First-principles data

compound & space group & system & experiment & theory & result \\
\hline
TiO2 & P321 & (10-11) surface & TiO2 (rutile, P42/mnm): mean surface energy 2.2 J/m² (anhydrous surface) & r²SCAN & surface energy per unit area 1.09 J/m2 \\
CsGa3Sb4 & #21 & - & - & r²SCAN+rVV10 & mass per unit volume 5.30 g/cm3; energy relative to the most stable decomposition products 35 meV/atom; cohesive energy 2.92 eV atom⁻¹ \\
BaCeP2 & #227 & - & - & r²SCAN+rVV10 & calculated VBM–CBM gap 0.81 eV \\
HgCd2Ga2As2Se2S & Imm2 & - & - & r²SCAN & magnetic moment 0.00 Bohr magnetons per atom \\
layered lithium cobaltate & #166 & temperature: 300 & thermal conductivity 4 W/(m K) (polycrystal, 280 K, steady-state) & Boltzmann equation in r²SCAN+U & isotropically averaged lattice contribution to the thermal conductivity at 300 K (DFT+U, r2SCAN functional) 30.1 W m-1 K-1; lattice thermal conductivity along the least conductive direction at 300 K (BTE, r2SCAN+U) 8.27 W m-1 K-1; κL,max/κL,min at 300 K from the r²SCAN+U phonon BTE 4.96; mean fractional linewidth ⟨Γ/ω⟩ at T = 300 K from the r2SCAN+U phonon Boltzmann equation 1.43 %; off-diagonal share of the phonon thermal conductivity at 300 K in an r2SCAN+U BTE calculation 0.63 % \\
HgSi2O5 & P21/c & - & - & r²SCANh & calculated Eg (direct) 5.20 eV; calculated energy gap including spin-orbit interaction 4.77 eV; mass per unit volume 4.78 g/cm3; energy relative to the most stable decomposition products 36 meV/atom \\
Zr2TiO3 & #189 & - & - & r²SCAN & volume 12.2 A^3/atom \\
Dy5Mg24 & #217 & - & - & r²SCAN & volume 24.4 A^3/atom \\
beryllium telluride(11-20) surface & #186 & - & - & r²SCAN & ionisation energy 5.62 eV \\
MgSiSe3 & #8 & - & - & r²SCAN & mass per unit volume 3.76 g/cm3; energy relative to the most stable decomposition products 124 meV/atom; cohesive energy 3.59 eV atom⁻¹ \\
diamond-cubic germanium & - & - & volume 22.63 Å³/atom (diffraction) & r²SCAN & volume 22.8 A^3/atom \\
Li6BeO4(31-2) surface & #15 & - & - & r²SCAN & surface energy per unit area 0.49 J/m2 \\
lutetium(III) phosphate & #63 & - & - & r²SCAN & magnetic moment 0.00 Bohr magnetons per atom \\
HfMnFe2Co4 & #123 & - & - & r²SCAN & heat of formation -0.27 eV atom⁻¹ \\
In2SnSe & #122 & - & - & HSE06 & magnetic moment 0.00 Bohr magnetons per atom \\
Ru4Ge3Si & #146 & - & - & Meep, on r²SCAN with the gap of HSE06 & WGP extinction ratio at 365 nm 39.6 dB; wire grid polarizer transmission (365 nm) 63 % \\